Calculations on Se on the As site in In4NP2As (space group Pm, monoclinic) (substituted fraction x = 1/4) with MACE-MPA-0 (machine-learned potential) yield a substitution energy of -0.7 eV. Calculations on intermetallic RuNi (space group P3m1, trigonal) with r²SCAN+rVV10 yield an energy of formation of 0.2 eV per atom. With MS-PBEl, we obtain for Ta on the Ti site in ZrTiSi2O8 (space group Cm, monoclinic) (substituted fraction x = 1/4) (remark: doubtful: the moment doesn't fit the electron count, so bands are partly filled on this k-mesh) a net spin moment of the cell of 0.767 μB and a largest spin moment on one atom of 0.671 μB. With BEEF-vdW, we obtain for a neutral Ag-site vacancy (next to 6 Ag, 6 Ca and 2 Sr) in intermetallic SrCa5Ag6 (space group P2/m, monoclinic) (24-atom host supercell) a density of states within about 0.4 eV of the Fermi level of 0.709 states/eV per atom. Calculations on Y on the Mg site in wolframite-type MgWO4 (substituted fraction x = 1/4) with hybrid DFT (HSE06) yield a calculated widest gap near the Fermi level of 3.656 eV, a calculated gap between filled and empty levels of 1.249 eV and a net spin moment of the cell of 1 μB. Experiment gives undoped MgWO4 (wolframite, P2/c) a band gap of 4.06 eV (direct, optical absorption). With DFT (r2SCAN), we obtain for inverse Heusler CrFe2Ga a volume of 13 Å³ per atom. In experiments on CrFe2Ga (Fm-3m), the volume is 12.35 Å³/atom (diffraction). Calculations on Nb (space group Fd-3m, cubic) with hybrid DFT (HSE06) yield a density of states within about 0.2 eV of the Fermi level of 0.829 states/eV per atom. With DFT (LDA), we obtain for Ca3ZnAl3Sn2 (space group P31m) a density of states within about 0.4 eV of the Fermi level of 0.333 states/eV per atom. Calculations on a (100)-oriented intermetallic Ti2Al3 surface (space group I4/mmm, tetragonal) (d_slab = 8.3 Å) with TASK yield a calculated band gap of 0.0 eV. Calculations on potassium cadmium tin phosphide (K2Cd3SnP4) (space group Cm, monoclinic) with DFT-PBEsol yield a bulk modulus of 38 GPa. With r²SCAN+rVV10, we obtain for niobium molybdenum carbide (NbMoC2) (space group P-62m, hexagonal) an energy of formation of -0.2 eV per atom. Calculations on Sn substituting for Ti in TiGaF6 (space group R-3) (1 in 4) with DFT (r2SCAN) (remark: doubtful: the run may have ended in a false, metastable or unconverged electronic or spin state) yield a substitution energy of 4.1 eV. Calculations on I on the Te site in cesium lead telluride (Cs2PbTe2) (space group C2/c, monoclinic) (substituted fraction x = 1/12) with DFT (r2SCAN) yield a net spin moment of the cell of 1 μB and a largest spin moment on one atom of 0.284 μB. Calculations on Hg on the Ga site (site 1 of 2) in monoclinic Ga2S3 (space group Cc, monoclinic) (substituted fraction x = 1/16) with DFT-PBEsol (remark: doubtful: the moment doesn't fit the electron count, so bands are partly filled on this k-mesh) yield a calculated widest gap near the Fermi level of 1.667 eV and a calculated gap between filled and empty levels of 0.000 eV. Measurements on undoped Ga2S3 (Cc) find a band gap of 2.8 eV. Calculations on Bi on the Mn site in LaMn2SiN (space group Cmcm, orthorhombic) (substituted fraction x = 1/12) with DFT-PBEsol (remark: not the ground state; doubtful) yield a density of states within about 0.4 eV of the Fermi level of 0.683 states/eV per atom, a spin polarisation near the Fermi level of -2.14 %, a net spin moment of the cell of 1.861 μB and a largest spin moment on one atom of 2.188 μB. Calculations on a (11-20)-oriented intermetallic Sc4IrCu2In surface (space group R-3m, rhombohedral) (d_slab = 9.3 Å) with DFT (r2SCAN) yield a work function of 3.6 eV. Calculations on Ga on the Si site in iron aluminum silicide (Fe2Al3Si) (space group Fd-3m, cubic) (substituted fraction x = 1/4) with r²SCAN-L yield a density of states within about 0.4 eV of the Fermi level of 0.588 states/eV per atom. With r²SCAN+D3(BJ)+SOC, we obtain for a neutral Pd-site vacancy (next to 4 Au, 4 In and 6 Pd) in intermetallic Pd5AuIn4 (space group P4/mmm, tetragonal) (40-atom host supercell) a density of states within about 0.4 eV of the Fermi level of 0.317 states/eV per atom. With MACE-MPA-0 (machine-learned potential), we obtain for intermetallic Fe5Co (space group P2/m, monoclinic) a shear modulus (Hill average) of 104.0 GPa, a Young's modulus (Hill average) of 269.3 GPa, a Poisson's ratio (Hill average) of 0.294, a longitudinal speed of sound in a polycrystal of 6.712 km/s, a transverse speed of sound in a polycrystal of 3.623 km/s and an elastic Debye temperature of 528.8 K. With MS1, we obtain for intermetallic Sr3PdSn3Bi2 (space group P31m, trigonal) a density of states within about 0.4 eV of the Fermi level of 0.461 states/eV per atom. With r²SCAN+SOC, we obtain for the (11-20) surface of TiIrGe (space group P-6m2) (6.4 Å film) a work function of 4.5 eV. Calculations on O on the N site (next to 4 Sc and 2 Zr) in scandium zirconium nitride (Sc3ZrN4) (space group Cmmm, orthorhombic) (substituted fraction x = 1/16) with DFT (r2SCAN) yield a substitution energy of -2.1 eV. With HSEsol, we obtain for a 2D form of tantalum selenide (TaSe2) (space group R-3m, rhombohedral) (4-layer) a work function of 4.8 eV. Experiment gives TaSe2 (P63/mmc) a work function of 5.5 eV (film, 4 layers, in-situ ultraviolet photoemission). With TASK, we obtain for intermetallic TiCoCuAl (space group F-43m, cubic) a density of states within about 0.4 eV of the Fermi level of 0.687 states/eV per atom.